formula; space group; case; theory; remark; result; measured
tetragonal ZnMgSe2; P4/mmm; -; BEEF-vdW; -; enthalpy of formation -0.82 eV per atom; -
cubic CoRhMnHf; F-43m; -; r²SCAN; -; "C12 143.5 GPa; C44 94.86 GPa; largest on-site spin moment 3.848 Bohr magnetons; ν (Hill average) 0.323; polycrystalline longitudinal sound velocity 4.887 km/s; isotropic aggregate VS 2.497 km/s"; -
orthorhombic Ga6PtNi3La; Amm2; -; r²SCAN+rVV10; -; mean atomic volume 15.4 Å^3/atom; -
triclinic C10H8Br2I2N2Pd; P-1; -; HSE06; -; calculated lowest direct bandgap 2.924 eV; -
CrZn12; Im-3; -; LDA; not the ground state; magnetic moment 0.15 μB/atom; -
monoclinic Zr2HfS3Se3; Cm; -; r²SCAN+D3(BJ); -; "shortest center-to-vertex distance in the Zr coordination polyhedron 2.559 angstrom; longest center-to-vertex distance in the Zr coordination polyhedron 2.692 angstrom"; -
monoclinic TaBiO4; P2/c; -; r²SCAN; -; mean atomic volume 13.4 Å^3/atom; TaBiO4 (Pnna): volume = 13.72 Å³/atom (diffraction)
monoclinic Ta2O5; C2/m; under uniaxial strain of +2.4% in the [001] direction; r²SCAN; doubtful: it relaxed to a cell whose proportions differ from the given one's by over 8%; "hole effective mass (harmonic mean over directions) 1.280 m_0; E_strain -0.023 meV atom⁻¹; σ (uniaxial, tension positive) 0.179 GPa"; -
monoclinic C8H5NiS5; P21; under 6 GPa pressure; r²SCAN+rVV10; -; magnetic moment 0.05 μB/atom; -
cubic RhRb3H6; Fm-3m; -; PET-OMat-S (machine-learned potential); -; enthalpy of formation -0.31 eV per atom; -
infinite-layer SrCuO2; P4/mmm; +0.75% uniaxial strain along [001]; HSE06; -; calculated band-gap energy 0.00 eV; unstrained SrCuO2 (phase not stated): optical gap = 1.8 eV (charge-transfer gap)
ZrTaSnS6; Cm; -; OFR2; -; DOS within ~0.2 eV of EF 0.261 states/eV per atom; -